Calculated properties

Formula, Symmetry, Case, Theory, Atomic volume [A^3/atom], measured
MgNi2O3, C2/m, -, rigid-ion Morse (force field), 9.3, -
Ag2HgSiSTe3, Cm, -, HSE06, 29.8, -
V4Cr, R-3m, "ε_[0001] = -2%, uniaxial", PBEsol, 12.6, -
rock-salt indium mononitride, -, -, HSEsol, 12.2, InN (P63mc): volume = 15.39 Å³/atom (diffraction)
TiGeO4, I-4m2, -, HSE06, 10.9, -
Cr2Rh3, I4/mmm, -, MACE-MPA-0 (machine-learned potential), 13.4, -
MgIr2Ga2, P4/mbm, -, r2SCAN, 15.1, -
ZrPo, P63/mmc, -, LDA, 25.0, volume = 24.30 Å³/atom (diffraction)